Calculated properties

Formula & Symmetry & Case & measured & Theory & Remark & Formation energy per atom [eV per atom] \\
\hline
Ca2SnHfO6 & P4mm & - & - & MACE-MPA-0 (machine-learned potential) & - & -2.86 \\
germanium diselenide (GeSe2) & Fdd2 & - & GeSe2 (phase not stated): formation enthalpy = -90 kJ/mol (298 K) & PBEsol & - & -0.22 \\
Zr3ScB2C4 & Amm2 & - & - & PET-OMAD-S (machine-learned potential) & - & -0.71 \\
Cd3PbSn2S6 & Pm & - & - & PBE & - & -0.48 \\
FeCoNi2 & Pmmm & - & - & PET-OMat-S (machine-learned potential) & - & -0.04 \\
Co2Br5Cl & Amm2 & - & - & rev-vdW-DF2 & - & -0.64 \\
magnesium orthostannate (Mg2SnO4) & Pbam & - & - & PBE & doubtful: it includes the strain energy of another functional's geometry & -2.22 \\
NbRuO4 & P21/c & - & - & PBE & - & -1.73 \\
yttrium chloride (YCl3) & P6_3/m & - & YCl3 (CrCl3 type, C2/m): formation enthalpy = -232.7 kcal/mol (298 K) & PET-OMat-S+D3(BJ) (machine-learned potential) & - & -2.60 \\
SrHfSbBi & R3m & - & - & optB88-vdW & doubtful: it includes the strain energy of another functional's geometry & -0.64 \\
Cd2SSe & Pmn2_1 & - & - & rVV10 & doubtful: it includes the strain energy of another functional's geometry & -0.64 \\
PtCoO2 & R-3m & - & - & LDA & doubtful: it includes the strain energy of another functional's geometry & -1.19 \\
indium antimonide (InSb) & Pmmn & - & InSb (zincblende, F-43m): formation enthalpy = -29.3 kJ/mol (298 K) & PET-MAD-S 1.6 (machine-learned potential) & doubtful & -0.05 \\
tetragonal CsAuCl3 perovskite & - & - & - & PBEsol & - & -1.11 \\
SnSi2Ge3 & I-4m2 & - & - & PBEsol & doubtful: it includes the strain energy of another functional's geometry & 0.07 \\
MgCdCl4 & C2/m & - & - & WC & doubtful: it includes the strain energy of another functional's geometry & -1.51 \\
orthorhombic calcium stannate & - & - & - & SevenNet-l3i5+D3(BJ) (machine-learned potential) & - & -2.38 \\
Sc3AlGa2N6 & C2/m & - & - & PBEsol & - & -1.19 \\
Bi2SSeTe & R3m & freestanding sheet, 1 layer & - & PBE+D3 & doubtful: it includes the strain energy of another functional's geometry & -0.24 \\
HfZr3O8 & I-42m & - & - & PBE & doubtful: it includes the strain energy of another functional's geometry & -3.44 \\
titanium dioxide (TiO2) & P3_221 & - & TiO2 (phase not stated): formation enthalpy = -939.7 kJ/mol (298.15 K) & SevenNet-l3i5 (machine-learned potential) & - & -3.01 \\
MnAu2 & I4/mmm & - & - & SevenNet-l3i5 (machine-learned potential) & - & -0.14 \\
Bi3SbS2Se4 & Cm & - & - & optB88-vdW & doubtful: it includes the strain energy of another functional's geometry & -0.39 \\
beta-silicon nitride & - & - & formation enthalpy = -828 kJ/mol, or -1.226 eV/atom (powder, 298.15 K, fluorine combustion calorimetry) & WC & - & -1.35 \\
Ni2SeTe & R3m & - & - & MACE-MPA-0 (machine-learned potential) & doubtful: it includes the strain energy of another functional's geometry & -0.22 \\
antimony phosphide (SbP) & Aem2 & - & - & PET-OMat-S (machine-learned potential) & doubtful: it includes the strain energy of another functional's geometry & 0.24 \\
titanium tribromide (TiBr3) & R-3 & freestanding sheet, 1 layer & - & LDA & doubtful: it includes the strain energy of another functional's geometry & -1.51 \\
LaYGeI2 & R3m & freestanding sheet, 1 layer & - & r²SCAN & doubtful: it includes the strain energy of another functional's geometry & -1.56 \\
ZrFe6Ge6 & P6/mmm & - & - & LDA & doubtful: it includes the strain energy of another functional's geometry & -0.38 \\
InSbSeTe2 & R3m & - & - & PBE+D3(BJ) & - & -0.25 \\
Pb12S10TeSe & C2/m & - & - & PBEsol & doubtful: it includes the strain energy of another functional's geometry & -0.52 \\
Al3InGa2As6 & P1 & - & - & PBE+D4 & doubtful: it includes the strain energy of another functional's geometry & -0.31 \\